First-principles data

crystal & symmetry & theory & atomic volume [Å3/atom] & experimental value \\
\hline
Cs2MnF5 & P4/mmm, No. 123 & r2SCAN & 21.9 & - \\
Ba2In2O5 & Ima2 & HSE06 & 17.0 & volume = 16.97 Å³/atom (diffraction) \\
SrSn3S4 & Pm, No. 6 & HSEsol & 24.3 & - \\
La3CoZn & C2/m & r2SCAN+rVV10 & 26.1 & - \\